We ran GGA-PBEsol on Mg3Nb6O11 [P-3m1] (-0.75% biaxial strain in the (0001) plane) and found that its mean atomic volume is 12 Å^3/atom. When unstrained Mg3Nb6O11 (P-3m1) is measured, the volume is 11.80 Å³/atom (diffraction). When CdAuF5 [P-1] (-2.25% biaxial strain in the (001) plane) is calculated with HSE, the mean atomic volume is 17 Å^3/atom. When Na3BrI2 [Imm2] is calculated with MS-PBEl, the mean atomic volume is 44 Å^3/atom. When C7Cl9N [Fdd2] is calculated with r2SCAN+D4, the mean atomic volume is 21 Å^3/atom. We ran HSE on Rb2CdGeTe4 [I-42m] and found that its mean atomic volume is 37 Å^3/atom. When PbSnTe2 [P2/m] is calculated with r²SCAN, the mean atomic volume is 34 Å^3/atom. When C4H5F3O3 [P-1] is calculated with r2SCAN+D3(BJ) (remark: doubtful: two programs disagree under rVV10), the mean atomic volume is 10 Å^3/atom. Experiment gives it a volume of 9.98 Å³/atom (100 K, diffraction). We ran r²SCAN on In2SnGeGa2Se6 [Amm2] (+1.5% biaxial strain in the (001) plane) and found that its mean atomic volume is 24 Å^3/atom. We ran rev-vdW-DF2 on Sb4S3Se2Te [P3m1] and found that its mean atomic volume is 27 Å^3/atom. When Ti5AlC2 [P-6m2] is calculated with GGA-PBEsol, the mean atomic volume is 14 Å^3/atom. We ran revTPSS on pyrochlore La2Sn2O7 (-3% uniaxial strain along [001]) and found that its mean atomic volume is 14 Å^3/atom. When MgAgZn2Te4 [Ama2] is calculated with PET-OMat-S (machine-learned potential), the mean atomic volume is 31 Å^3/atom. When body-centered cubic La is calculated with r2SCAN+rVV10, the mean atomic volume is 38 Å^3/atom. In experiments on La (Fm-3m), the volume is 37.30 Å³/atom (diffraction). When MnCo7 [Fm-3m] (+1% biaxial strain in the (001) plane) is calculated with GGA-PBEsol, the mean atomic volume is 10 Å^3/atom. We ran HSE12s on Ta4RhIn [I422] and found that its mean atomic volume is 18 Å^3/atom. When Ir2P3N [P2_1] is calculated with r²SCAN, the mean atomic volume is 14 Å^3/atom. We ran LDA on FeS [P-6m2] (remark: not the ground state) and found that its mean atomic volume is 12 Å^3/atom. When FeS (P-62c) is measured, the volume is 15.08 Å³/atom (294 K, diffraction). We ran r²SCAN on Zn4Si3GeO12 [P-1] (at 5 GPa) and found that its mean atomic volume is 8 Å^3/atom. When NiPtBi3 [P21/m] (-1.5% uniaxial strain along [001]) is calculated with GGA-PBEsol, the mean atomic volume is 23 Å^3/atom. When Hf4Pt4TlInSb2 [I-4] is calculated with GGA-PBEsol, the mean atomic volume is 21 Å^3/atom. When C20H10N4O2 [P-1] (at 3 GPa) is calculated with r2SCAN+rVV10, the mean atomic volume is 9 Å^3/atom. Measurements on C20H10N4O2 (P-1) at ambient pressure find a volume of 10.30 Å³/atom (296 K, diffraction). We ran WC on LaSn [Pm-3m] and found that its mean atomic volume is 30 Å^3/atom. We ran GGA-PBEsol on Ca2FeO3Cl [P4/nmm] (-2% biaxial strain in the (001) plane) and found that its mean atomic volume is 14 Å^3/atom. Experiment gives unstrained Ca2FeO3Cl (P4/nmm) a volume of 14.44 Å³/atom (diffraction). We ran GGA-PBEsol on Ca3Ag2Al [P4/mmm] and found that its mean atomic volume is 24 Å^3/atom.